With PBE0@PBE, we obtain for BaCaSn2O6 (P4/mmm) a theoretical smallest direct gap of 4.871 eV.

With optB86b-vdW, we obtain for intermetallic AuGa3 (Fm-3m, cubic) (remark: doubtful: it includes the strain energy of another functional's geometry) a formation energy of -0.03 eV per atom.

With DFT-r2SCAN, we obtain for vacancy-ordered double perovskite Cl6Rb2Sn (Fm-3m, cubic) (uniaxial strain ε = +1.5% along [110]) a lowest optical phonon at the zone centre (negative if imaginary) of 19.98 cm⁻¹, a mean electronic relative permittivity of 2.723 and a long-wavelength refractive index (mean over directions) of 1.650. In the lab, unstrained Cl6Rb2Sn (Fm-3m) shows a refractive index of 1.665 (powder, at 589 nm, grain immersion in white light).

With DFT-r2SCAN, we obtain for Li5TiNAs2 (P4/mmm) a theoretical band gap of 0.00 eV.

With DFT (LDA), we obtain for Sr2ZnMoO6 (strontium zinc molybdenum oxide) (Fm-3m, cubic) (uniaxial strain ε = +1% along [001]) a density of 6.038 g/cm³, a mean distance to the nearest neighbour of 2.070 Å, a shortest distance from O to its first shell of neighbours of 1.882 Å, a longest distance from O to its first shell of neighbours of 2.045 Å and a mean transverse strain of -0.312 %.

Calculations on ordered Al0.75Ga0.25N (P6_3mc, hexagonal) with PET-OMAD-S (machine-learned potential) yield a volume of 10.7 Å³ per atom.

Calculations on a free-standing 2D crystal of Bi4GeSe8Sn with SCAN (remark: doubtful) yield an electron affinity of 5.78 eV.

Calculations on Cs2HgTe2 (cesium mercury telluride) (Pbam, orthorhombic) (keeping the Cs2HgSe2 lattice) with DFT-r2SCAN (remark: doubtful) yield a hole mass (harmonic mean over directions) of 1.362 m_e.

With revPBE, we obtain for YScInN3 (yttrium scandium indium nitride) (I4mm, tetragonal) a volume of 13.5 Å³ per atom.

Calculations on Ru2Ge3 (P-4c2) (-0.75% biaxial strain in the (001) plane) with DFT-r2SCAN yield a strain normal to the (001) plane of 0.667 %.

Calculations on 6H-SiC (P63mc) (+1.6% biaxial strain in the (0001) plane, other dimensions held) with DFT-PBE (remark: doubtful: the result may have an error that comes from the set-up or the analysis) yield a hole mass (harmonic mean over directions) of 0.600 m_e. Experiment gives unstrained SiC (6H, P63mc) a hole mass of 1 m_e.

Calculations on intermetallic TiCu (P3m1, trigonal) with DFT-PBE (remark: doubtful: it includes the strain energy of another functional's geometry) yield a formation energy of 0.10 eV per atom. When TiCu (P4/nmm) is measured, the formation enthalpy is -22.2 kJ/mol (powder, calorimetry).